Computed values

## UNi2P2 (I4/mmm)
rev-vdW-DF2 results
DOS spin polarization near E_F: 37.85 %
maximum spin magnetic moment on a single atom: 1.454 μ_B

## CoPt3Fe12 (P4/mmm)
EAM (force field) results
remark: doubtful: it relaxed to a cell whose proportions differ from the given one's by over 8%
bulk modulus B: 225 GPa

## La2FeRhO6 (R-3)
SOGGA results
photon energy at which the absorption coefficient reaches 10 μm⁻¹: 0.776 eV
optical reflectance for 589 nm light: 31.71 %
real refractive index (589 nm): 3.514
extinction coefficient κ (λ = 589 nm): 0.456
real refractive index (193 nm): 2.282
extinction coefficient κ (λ = 193 nm): 1.411

## Pt3Ni2CuAl6 (Cmmm)
r2SCAN results
unit-cell edge length a: 5.784 Å
length of lattice vector b: 17.47 Å
c-axis length: 3.175 Å
crystal density: 9.607 g/cc
mean nearest-neighbor separation: 2.580 Å

## Cu6BiSbSe8 (Amm2)
HSE06 results
calculated band gap: 0.0 eV

## MgScCuZn (P-43m)
SCAN results
mean density of states in a window of roughly ±0.4 eV centred on E_F: 0.505 states/eV per atom

## Ni6PdCo (P4/mmm)
WC results
remark: doubtful: it includes the strain energy of another functional's geometry
formation energy per atom: 0.0 eV atom⁻¹

## C7H11NO4 (P2_1), at p = 1 GPa
rVV10 results
volume: 8 Å³ per atom
expt.: C7H11NO4 (P21) at ambient pressure: volume 8.09 Å³/atom (100 K, diffraction)